Cd5ZnSTe5 in P3m1 by Stillinger-Weber (force field) → C<sub>44</sub> 19.40 GPa, ν (Hill average) 0.298, longitudinal sound velocity v<sub>l</sub> (polycrystalline) 3.661 km s⁻¹, transverse wave speed c<sub>T</sub> in a polycrystalline solid 1.964 km s⁻¹, Debye temperature from elastic constants 207.1 K
In<sub>2</sub>SbS in P4/mmm by PET-OMAD-S (machine-learned potential) → C<sub>44</sub> 20.86 GPa, ν (Hill average) 0.294, longitudinal sound velocity v<sub>l</sub> (polycrystalline) 3.869 km s⁻¹, transverse wave speed c<sub>T</sub> in a polycrystalline solid 2.089 km s⁻¹, Debye temperature from elastic constants 238.8 K
Al<sub>3</sub>As<sub>2</sub>P in P3m1 by PET-OMat-S+D3(BJ) (machine-learned potential) → C<sub>44</sub> 36.20 GPa, ν (Hill average) 0.273, empirically estimated Vickers hardness 6.256 GPa, longitudinal sound velocity v<sub>l</sub> (polycrystalline) 6.333 km s⁻¹, transverse wave speed c<sub>T</sub> in a polycrystalline solid 3.538 km s⁻¹, Debye temperature from elastic constants 419.2 K
HfZrCS in P6<sub>3</sub>mc by PET-MAD-S 1.6 (machine-learned potential) → C<sub>44</sub> 129.2 GPa, ν (Hill average) 0.203, longitudinal sound velocity v<sub>l</sub> (polycrystalline) 5.999 km s⁻¹, transverse wave speed c<sub>T</sub> in a polycrystalline solid 3.661 km s⁻¹, Debye temperature from elastic constants 485.8 K
Zn<sub>4</sub>SSe<sub>2</sub>Te in I-42m by PET-MAD-S 1.6+D3(BJ) (machine-learned potential) → C<sub>44</sub> 40.50 GPa, ν (Hill average) 0.295, longitudinal sound velocity v<sub>l</sub> (polycrystalline) 4.381 km s⁻¹, transverse wave speed c<sub>T</sub> in a polycrystalline solid 2.363 km s⁻¹, Debye temperature from elastic constants 276.9 K
MgCdRh<sub>2</sub>N<sub>2</sub> in P4/mmm by PET-OMAD-S (machine-learned potential) → C<sub>44</sub> 46.64 GPa, ν (Hill average) 0.370, longitudinal sound velocity v<sub>l</sub> (polycrystalline) 5.137 km s⁻¹, transverse wave speed c<sub>T</sub> in a polycrystalline solid 2.333 km s⁻¹, Debye temperature from elastic constants 332.2 K
La<sub>3</sub>Al in Pm-3m by DFT (PBEsol) → C<sub>44</sub> 29.10 GPa, ν (Hill average) 0.276, longitudinal sound velocity v<sub>l</sub> (polycrystalline) 3.420 km s⁻¹, transverse wave speed c<sub>T</sub> in a polycrystalline solid 1.901 km s⁻¹, Debye temperature from elastic constants 204.7 K [measured: Debye temperature = 160 K (single crystal, calorimetric, T^3 term of the low-temperature heat capacity in 5 T)]
BeZnGe2As4 in I-4 by PET-OMat-S (machine-learned potential) → C<sub>44</sub> 52.86 GPa, ν (Hill average) 0.224, longitudinal sound velocity v<sub>l</sub> (polycrystalline) 4.915 km s⁻¹, transverse wave speed c<sub>T</sub> in a polycrystalline solid 2.931 km s⁻¹, Debye temperature from elastic constants 345.3 K